When the (11-20) surface of CuPbF6 [R-3] (thickness t = 10.8 Å) is calculated with r2SCAN meta-GGA, the largest spin moment on one atom is 0.803 μB. We ran CHGNet 0.3.0 (machine-learned potential) on KLaS2 [R-3m] and found that its volume is 29 Å³/atom. Experiment gives it a volume of 28.79 Å³/atom (300 K, diffraction).